Computed values

Within HSE06, Cs2Ni3S4 (space group Fmmm) is found to have a calculated band gap of 2.4 eV.
Within r²SCAN, TlTaO3 (space group Pm-3m) is found to have a bulk modulus of 209 GPa.
Na2BeSnS4 (space group No. 121) was studied in at 0 K, r2SCAN, where its largest clamped Pockels coefficient r equals 3.94 pm/V, its largest clamped n³r equals 43.4 pm/V and its largest clamped n³r over the permittivity along the field equals 3.67 pm/V.
LuHg3 (space group No. 63) was studied in r²SCAN, where its net magnetic moment equals 0.0 μB per atom.
Cs4HgC16 (space group P-3m1) (wavelength: 633, thickness: 10) was studied in PBEsol, where its redness a* equals 34, its yellowness b* equals 32, its chroma C* equals 47, its share of sunlight that a flat surface absorbs equals 56 %, its transmittance of daylight through a film 10 nm thick equals 88 % and its width of the hyperbolic range of photon energy equals 0.00 eV.
RaAc2Te3S3 (space group No. 59) (wavelength: 1064, thickness: 10) was studied in r²SCAN, where its least plasma energy over polarisations equals 0.11 eV, its ratio of the second-greatest to the greatest of the three principal plasma energies equals 0.96, its width of the clear window above the lowest plasmon equals 0.38 eV, its reflectance at 1064 nm equals 70 %, its plasmonic quality −ε1/ε2 at 1064 nm equals 6.51 and its lightness L* equals 79.
Zr5Ir3N (space group P63/mcm) was studied in PBEsol, Reuss's bound at 300 K, where its Reuss bulk modulus at 300 K by PBEsol equals 190.1 GPa.
CaIrIn4 (space group No. 51) was studied in r²SCAN, where its phonon-limited resistivity at 300 K along the best direction in r2SCAN equals 13.56 μΩ cm.
BaCu2Te2 (space group No. 62) was studied in r²SCAN, where its density equals 6.68 g/cm³, its energy above competing phases equals 27 meV/atom and its cohesive energy equals 3.74 eV/atom.
NaSrP (space group P-62m) was studied in HSE06, where its formation energy equals -0.9 eV per atom.
Within r2SCAN+rVV10, Cs2As4O7 (space group No. 44) is found to have a net magnetic moment of 0.0 μB per atom.
Within r²SCAN, SrAl2Se4 (space group Cccm) is found to have a volume of 27 Å³ per atom.
Within r2SCAN+rVV10 with independent particles and HSE06's gap, at long wavelengths, CsSb3Te2 (space group No. 8) is found to have a long-wave birefringence by independent particles of 1.410 and a long-wave refractive index by independent particles of 4.62.
tetragonal thallium indium diselenide (space group No. 140) was studied in r2SCAN+rVV10, averaged at 300 K, where its mean hole mass equals 0.48 mₑ.
ThPa3Co4Sn4 (space group No. 121) was studied in phonons alone in r2SCAN, at 300 K, where its mean free path of electrons at 300 K equals 1.7 nm.
YMo2Al4 (space group I4/mmm) was studied in r²SCAN, where its spin polarisation of the current, negative for the minority spin equals 0.0 %, its lowest plasma frequency of any direction equals 3.32 eV, its highest plasma frequency of any direction equals 3.62 eV, its resistivity times mean free path equals 18.2 10⁻¹⁶ Ω m², its product of resistivity and mean free path along the best axis equals 16.3 10⁻¹⁶ Ω m² and its resistivity times mean free path, along the worst axis equals 23.8 10⁻¹⁶ Ω m².
Within r2SCAN+rVV10, Tl4Ta2S11 (space group No. 2) is found to have a lowest optical vibration at Γ of 23 cm⁻¹ and a highest vibration at Γ, with the longitudinal shift of 508 cm⁻¹.
tin tungstate (space group No. 14) was studied in an independent-particle absorption spectrum (r2SCAN, shifted to HSE06's gap), where its birefringence at 589 nm equals 0.179, its refractive index at 589 nm equals 2.46 and its calculated height of the onset of absorption above the band gap equals 0.06 eV.
Within PBEsol, Th2Sb2AsS (space group No. 99) is found to have a resistivity at 300 K of a square wire 8 nm wide of 27.3 μΩ cm.
WO2Br2 (space group Cc) was studied in r2SCAN+rVV10, where its static dielectric constant equals 10.
Within r2SCAN+rVV10, KBiSe2 (space group No. 166) is found to have a density of 5.62 g/cm³, an energy above competing phases of -66 meV/atom and a cohesive energy of 3.15 eV/atom.
tin selenide (space group No. 12) was studied in r²SCAN, where its net magnetic moment equals 0.0 μB per atom.
Within r²SCAN, NaSrYWO6 (space group No. 216) is found to have a density of 5.70 g/cm³, an energy above competing phases of 71 meV/atom and a cohesive energy of 6.10 eV/atom.
Experimentally, LiNH2 (I-4) has a formation enthalpy of -43.5 kcal/mol (298 K). Within r2SCAN+rVV10, tetragonal lithium amide is found to have a formation energy of -0.6 eV per atom.
Within rev-vdW-DF2, CNOF5 (space group No. 6) is found to have a volume of 15 Å³ per atom.
Within r²SCAN, AgGa2 (space group No. 225) is found to have a density of 7.08 g/cm³, an energy above competing phases of 81 meV/atom, a cohesive energy of 2.77 eV/atom and a states at Fermi level of 0.31 per eV per atom.
Within HSE06, RbCuSe (space group No. 194) is found to have a net magnetic moment of 0.0 μB per atom.
InI (space group Cmcm) was studied in r²SCAN, where its hole mass in the lightest direction equals 0.17 mₑ, its hole mass in the heaviest direction equals 0.58 mₑ, its density-of-states mass of the holes equals 0.77 mₑ, its holes' distance to the next band at their edge equals 0.79 eV, its holes' least distance to the next band, among the states near their edge equals 0.52 eV and its distance from the holes' edge to the other spin's equals 0.00 eV.
In the lab, SnO2 (P42/mnm) shows an electronic permittivity of 4.05 (average over crystal directions). rutile SnO2 (space group P42/mnm) was studied in r2SCAN with independent particles and HSE06's gap, where its electronic permittivity by independent particles equals 3.75, its Abbe number equals 30.7, its spread of the onset of absorption between polarisations equals 0.67 eV, its limiting solar efficiency of a film 500 nm thick equals 0.7 % and its absorption coefficient at 589 nm equals 0.00 per μm.
BaZnInP2 (space group R-3m) was studied in r²SCAN, where its density equals 5.02 g/cm³ and its energy above competing phases equals 23 meV/atom.
Within r²SCAN, SrZnGeO4 (space group No. 82) is found to have an electronic permittivity of 3.19, a lowest optical vibration at Γ of 138 cm⁻¹, a highest vibration at Γ, with the longitudinal shift of 802 cm⁻¹ and a mean frequency of the polar vibrations of 187 cm⁻¹.
TlAgHgTe2 (space group No. 62) was studied in HSE06, where its calculated band gap equals 0.8 eV.